- W (No. 191): DFT-LDA volume 15.8 Å³/atom; vs experiment: W (Im-3m): volume = 15.85 Å³/atom (diffraction)
- ordered Sn$_{0.5}$Ge$_{0.5}$ (No. 156): r²SCAN lattice constant a 4.337 Å, lattice constant c 10.70 Å, density 5.466 g/cm³, mean distance to the nearest neighbour 2.633 Å, shortest distance from Sn to its first shell of neighbours 2.640 Å, longest distance from Sn to its first shell of neighbours 2.752 Å
- GeNiZr$_4$ (No. 97): r2SCAN+rVV10 energy of formation -0.53 eV/atom
- CoCuTiW (No. 47): OFR2 computed band gap 0.00 eV
- Au$_3$Mo (No. 166), at the lattice parameters of MoPd$_3$: GGA-PBEsol (remark: without LO-TO splitting) top optical phonon 261 cm-1
- YSi (Cmcm), on the lattice of YGa: GGA-PBEsol density of states within about 0.2 eV of the Fermi level 0.602 states/eV per atom, mean Fermi velocity 4.030 10⁵ m/s
- rutile GeO2 (P42/mnm), -2.25% biaxial strain in the (110) plane: r²SCAN energy relative to the unstrained cell 22.06 meV/atom, mean in-plane stress, positive in tension -17.72 GPa
- ScAlN2 (R3m), at 6 GPa: PBE0 computed smallest direct gap 5.138 eV